DFT results

PBE run on PtCuSn2 (Pnnm) finished: cell volume per atom = 20 Å3/atom
MACE-MPA-0 (machine-learned potential) run on Fe4CoPtNi2 (P4/mmm) finished: cell volume per atom = 12 Å3/atom
SevenNet-l3i5 (machine-learned potential) run on Pt2AgCu5 (Cmmm), -1.5% (010) biaxial strain finished: cell volume per atom = 14 Å3/atom
rev-vdW-DF2 run on GaB7N8 (Imm2) finished: cell volume per atom = 10 Å3/atom
PBE run on NaLiNi2O4 (C2/m), +1% (001) biaxial strain finished: cell volume per atom = 10 Å3/atom
PBE+D3(BJ) run on ScSe (P-3m1), +2% (0001) biaxial strain finished: cell volume per atom = 22 Å3/atom; vs experiment: unstrained ScSe (Fm-3m): volume = 20.09 Å³/atom (diffraction)
GFN1-xTB (tight binding) run on Ga7P6As (R3m) finished: cell volume per atom = 23 Å3/atom
GFN1-xTB (tight binding) run on rutile-type RuO2, at 3 GPa finished: cell volume per atom = 10 Å3/atom; vs experiment: RuO2 (P42/mnm) at ambient pressure: volume = 10.46 Å³/atom (diffraction)
PBEsol run on Pb6S5Se (C2/m), at 4 GPa finished: cell volume per atom = 25 Å3/atom
PW91 run on ordered GaP0.25As0.75 (P3m1), at 3 GPa finished: cell volume per atom = 22 Å3/atom
PBE run on Pb3Ti2SnO9 (Pm), -1.6% axial strain in the [010] direction finished: cell volume per atom = 15 Å3/atom
PET-MAD-S 1.6 (machine-learned potential) run on Sr2Cu3InO7 (Pmmm), +1% axial strain in the [001] direction finished: cell volume per atom = 12 Å3/atom
PBEsol run on SiO2 (Ama2), -1% biaxial strain in the (100) plane finished: cell volume per atom = 15 Å3/atom; vs experiment: unstrained SiO2 (P3221): volume = 12.55 Å³/atom (diffraction)
MACE-MPA-0+D3(BJ) (machine-learned potential) run on MgMnTe2 (P-4m2), +2.4% axial strain in the [001] direction finished: cell volume per atom = 32 Å3/atom
PBE+D3(BJ) run on ordered BiTe0.5Se0.5 (P3m1) finished: cell volume per atom = 31 Å3/atom
revPBE run on YGaAl2N4 (P3m1) finished: cell volume per atom = 13 Å3/atom
r²SCAN run on ordered Zr0.5Ti0.5N (P4/mmm) finished: cell volume per atom = 11 Å3/atom
GFN1-xTB (tight binding) run on B2NP (P-6m2) (remark: doubtful: it relaxed to a cell whose proportions differ from the given one's by over 8%) finished: cell volume per atom = 13 Å3/atom
PBEsol run on ScAl3C3 (P63/mmc), +1.5% biaxial strain in the (0001) plane finished: cell volume per atom = 12 Å3/atom; vs experiment: unstrained ScAl3C3 (P63/mmc): volume = 11.68 Å³/atom (diffraction)
WC run on Nb2Zr2TiN5 (R-3m) finished: cell volume per atom = 11 Å3/atom
rev-vdW-DF2 run on ordered NbS1.25Se0.75 (P3m1), +2% (0001) biaxial strain finished: cell volume per atom = 21 Å3/atom
PET-OMat-S (machine-learned potential) run on In2GaSb2Bi (Imm2) finished: cell volume per atom = 36 Å3/atom
PET-MAD-S 1.6 (machine-learned potential) run on PdPtGe (Amm2) finished: cell volume per atom = 15 Å3/atom
PET-OMAD-S+D3(BJ) (machine-learned potential) run on HfO2 (P42/nmc) finished: cell volume per atom = 11 Å3/atom; vs experiment: HfO2 (P21/c): volume = 11.53 Å³/atom (diffraction)